Calculated properties

Formula	Space group	Case	Theory	Remark	Highest phonon wavenumber at q = 0 (without LO–TO splitting) [cm^-1]	observed
TiNbRu4Al2	R-3m	-	DFT-PBE	without LO-TO splitting	310	-
Li4SrSe2I2	P4/mmm	-	DFT-PBEsol	without LO-TO splitting	412	-
LaAl2GaO6	R3	-	MACE-MPA-0 (machine-learned potential)	without LO-TO splitting	713	-
P	-	free-standing 2D crystal, +0.8% uniaxial strain along a shortest lattice vector	PET-OMat-S (machine-learned potential)	without LO-TO splitting	456	-
Sn2SSe	P4/mmm	on the lattice of Cd2SSe	DFT-PBEsol	without LO-TO splitting	190	-
HfZrCl4F4	P2	-	SevenNet-l3i5+D3(BJ) (machine-learned potential)	without LO-TO splitting	644	-
Hg2Be2S3Se	P3m1	-	DFT-PBE	without LO-TO splitting	601	-
PbTiO3	P4mm	+3.6% biaxial strain in the (001) plane, other dimensions held	DFT (LDA)	without LO-TO splitting	624	unstrained PbTiO3 (tetragonal, P4mm): highest zone-centre phonon 794 cm⁻¹ (single crystal, A1(LO3) mode, Raman)
Ga3SbSeTe5	Cm	-	PET-OMat-S (machine-learned potential)	without LO-TO splitting	207	-
alpha-quartz SiO2	P3221	-	DFT-PBEsol	without LO-TO splitting	1140	highest zone-centre phonon 1157 cm⁻¹ (1.5 K, infrared reflectivity fit)
TiWAl6	P4/mmm	-2.4% biaxial strain in the (001) plane	PET-OMAD-S (machine-learned potential)	without LO-TO splitting	401	-
anatase (TiO2)	-	+2% uniaxial strain along [110]	GFN1-xTB (tight binding)	without LO-TO splitting	530	unstrained TiO2 (anatase, I41/amd): highest zone-centre phonon 639 cm⁻¹ (powder, Raman)